Computed values

Within DFT-PBEsol, the (010) surface of TaRu3Co2Al4 (space group Amm2) (8.4 Å film) is found to have a specific surface energy of 2.5 J m-2. AgHg₂AlSe₄(100) surface (space group I4̄2m) (thickness t = 12.0 Å) was studied in DFT (r2SCAN), where its specific surface energy equals 0.3 J m-2. Bi_Sn (6-fold site) in a sheet of Sn₂O₃ (tin sesquioxide) (1/12 substitution) was studied in DFT-PBEsol, where its computed largest energy gap near the Fermi level equals 2.148 eV and its computed HOMO-LUMO energy gap ΔEHL equals 0.088 eV. Within DFT-PBEsol, the (001) surface of HoVO₄ (holmium orthovanadate) (space group I4₁/a) (thickness t = 5.5 Å) is found to have a specific surface energy of 0.7 J m-2. Nb₆Mo₅Pt (space group Immm) was studied in PET-OMat-S (machine-learned potential), where its formation energy from the elements equals -0.2 eV/atom. Ti_In× in Ti₆InBi (space group Pm3̄) (32-atom host supercell) was studied in DFT-PBEsol, where its density of states within about 0.4 eV of the Fermi energy equals 1.410 states/eV per atom. MoVSe4 (space group Pmma) was studied in HSE06+D3(BJ), where its computed energy gap equals 0.0 eV. Within mBEEF, Nb_Ta× in TaNb₃C₂ (space group Pmn2₁) (pure-element reservoirs, 24-atom supercell) (remark: doubtful: it includes the strain energy of another functional's geometry) is found to have a formation energy of 0.1 eV. Ta_Cr in CrAuSe₄ (space group P2/m) (1/4 substitution) was studied in SevenNet-l3i5 (machine-learned potential), where its substitution energy E_sub equals -0.5 eV. A sheet of PbGe2Br6 (space group C2/m) (1 layer) was studied in DFT (LDA), where its average electron effective mass equals 0.29 m0. Mg₂CdZnSe₄ (space group Cm) was studied in hybrid DFT (HSE06), where its volume equals 26 Å3/atom. Within DFT-PBEsol, Y₂Zn₆Ge₃ (space group P6̄2m) is found to have a min. optical phonon freq. at Γ (imag. as negative) of 68.83 cm^-1. When Cu2ZnSnSe4 (I-4) is measured, a = 5.694, c = 11.353 Å (300 K, powder XRD). kesterite CZTSe (space group I4̄) was studied in DFT (r2SCAN), where its a-axis length equals 5.697 Å and its unit-cell edge length c equals 11.38 Å. Li₂HgHF₆(100) surface (space group C2/m) (thickness t = 11.2 Å) was studied in r2SCAN+SOC (remark: doubtful: the gap is so narrow that the bands may be crossed or inverted), where its computed direct band gap equals 0.050 eV. Na_Nb in cubic Laves phase NbCr₂ (1/8 substitution) was studied in rev-vdW-DF2 (remark: doubtful: it includes the strain energy of another functional's geometry), where its substitution energy E_sub equals 3.6 eV. Va_Sb× (next to 8 Cs and 3 Rb) in Cs₄RbKSb₂ (space group P6̄m2) (32-atom host supercell) was studied in hybrid DFT (HSE06) (remark: doubtful), where its computed largest energy gap near the Fermi level equals 0.301 eV, its computed HOMO-LUMO energy gap ΔEHL equals 0.301 eV and its total spin magnetic moment of the cell equals 1 Bohr magnetons. ZrCo₃Ni₃Ge₆ (space group P31m) was studied in DFT (r2SCAN), where its a-axis length equals 5.057 Å and its unit-cell edge length c equals 7.695 Å. Within DFT (LDA), La₃Ni₇Cu₂(100) surface (space group C2/m) (thickness t = 4.1 Å) is found to have a workfunction of 3.6 eV. Within PBEsol+DMFT, Va_Pd× (site 2 of 4) in Cr₂Pd₉Sb (space group P4/mmm) (24-atom host supercell) is found to have a long-time d-shell moment in the paramagnet (maximum over sites) of 4.388 Bohr magnetons and a maximum instantaneous local moment of a d shell of 4.468 Bohr magnetons. Within vdW-DF-cx, Pt₂NiSi₄(112̄0) surface (space group R3̄m) (thickness t = 9.4 Å) is found to have a workfunction of 5.0 eV. Within PBEsol+SOC, the (100) surface of UWC2 (space group Pnma) (11.2 Å film) is found to have a density of states within about 0.2 eV of the Fermi energy of 1.294 states/eV per atom. Within DFT (r2SCAN), a neutral H interstitial in ZrTiTa2Si8 (space group Amm2) (36-atom cell) is found to have a max. displacement of host atoms of 0.110 Å. Within DFT (LDA), Ta3Nb2Ge (space group Cmmm) (remark: doubtful: it includes the strain energy of another functional's geometry) is found to have an E_mix (ref. Nb₅Ge and Ta₅Ge, both Cmmm) of 5.509 meV/atom. SbP₃ (space group R3) was studied in hybrid DFT (HSE06), where its c44 equals 37.83 GPa, its Voigt-Reuss-Hill Poisson ratio ν_VRH equals 0.258, its polycrystalline P-wave velocity equals 4.009 km/s, its transverse acoustic velocity vT in polycrystalline form equals 2.289 km/s and its Debye temperature (elastic) equals 267.6 K.